Calculated properties

[GGA-PBEsol] CsCuS [Cmcm] (remark: without LO-TO splitting): top zone-centre optical mode = 431 cm⁻¹
[r²SCAN] K3Mg2F7 [I4/mmm] (remark: without LO-TO splitting): top zone-centre optical mode = 491 cm⁻¹
[MACE-MPA-0 (machine-learned potential)] ordered Mg0.25Hg0.75S0.5Te0.5 [R3m], (0001) plane strained biaxially by -2% (remark: without LO-TO splitting): top zone-centre optical mode = 259 cm⁻¹
[r²SCAN] Co3N [P-6m2] (remark: without LO-TO splitting): top zone-centre optical mode = 555 cm⁻¹
[GGA-PBEsol] CaPt3B [P4mm] (remark: without LO-TO splitting): top zone-centre optical mode = 620 cm⁻¹
[r²SCAN] Sc4YN5 [I4/m] (remark: without LO-TO splitting): top zone-centre optical mode = 576 cm⁻¹
[PBEsol+D3(BJ)] montroydite (HgO), +2% (001) biaxial strain, out-of-plane dimension fixed (remark: doubtful: it relaxed to a cell whose proportions differ from the given one's by over 8%; without LO-TO splitting): top zone-centre optical mode = 474 cm⁻¹
[r²SCAN+D3(BJ)-ATM] Li5PS [P4/mmm] (remark: without LO-TO splitting): top zone-centre optical mode = 501 cm⁻¹
[rev-vdW-DF2] Ti2Ge [I4/mcm] (remark: without LO-TO splitting): top zone-centre optical mode = 341 cm⁻¹
[GGA-PBEsol] AgGaSe2O8 [C2/m] (remark: without LO-TO splitting): top zone-centre optical mode = 915 cm⁻¹
[GGA-PBEsol] Al5PBi2Sb2 [R3m], +1.6% (0001) biaxial strain, out-of-plane dimension fixed (remark: without LO-TO splitting): top zone-centre optical mode = 399 cm⁻¹
[GFN1-xTB (tight binding)] GaAl2BP4 [P3m1] (remark: without LO-TO splitting): top zone-centre optical mode = 624 cm⁻¹
[BLYP] Hf4PdHg [P4/mmm] (remark: without LO-TO splitting): top zone-centre optical mode = 147 cm⁻¹
[PET-OMat-S (machine-learned potential)] Pb3SnSeTe3 [P4/mmm], (001) plane strained biaxially by +2% (remark: without LO-TO splitting): top zone-centre optical mode = 121 cm⁻¹
[HSE] Hf2W [I4/mmm] (remark: without LO-TO splitting): top zone-centre optical mode = 150 cm⁻¹
[r²SCAN] ordered Sn0.2Ge0.8S0.2Se0.8 [R3m] (remark: doubtful: it relaxed to a cell whose proportions differ from the given one's by over 8%; without LO-TO splitting): top zone-centre optical mode = 258 cm⁻¹
[HSE12s] Hf2BTe [R-3m] (remark: without LO-TO splitting): top zone-centre optical mode = 546 cm⁻¹
[r²SCAN] SrPbF6 [R-3] (remark: without LO-TO splitting): top zone-centre optical mode = 546 cm⁻¹
[r²SCAN] MgTe [R3m] (remark: without LO-TO splitting): top zone-centre optical mode = 279 cm⁻¹
[GGA-PBEsol] ordered Zn0.25Hg0.75Te [Amm2] (remark: without LO-TO splitting): top zone-centre optical mode = 169 cm⁻¹
[GGA-PBEsol] ordered Hf0.5Zr0.5TiAs [I4mm], at p = 2.5 GPa (remark: without LO-TO splitting): top zone-centre optical mode = 366 cm⁻¹
[GGA-PBEsol] CdO [I4/m], +2.4% uniaxial strain along [100] (remark: without LO-TO splitting): top zone-centre optical mode = 539 cm⁻¹ [measured: unstrained CdO (rocksalt, Fm-3m): highest zone-centre phonon = 262 cm⁻¹ (infrared measurements)]
[PET-OMat-S+D3(BJ) (machine-learned potential)] MgNbVO2F8 [Cm] (remark: without LO-TO splitting): top zone-centre optical mode = 1072 cm⁻¹
[PET-OMat-S (machine-learned potential)] LiCa2AgBr6 [R3], +1.5% axial strain in the [1-100] direction (remark: without LO-TO splitting): top zone-centre optical mode = 214 cm⁻¹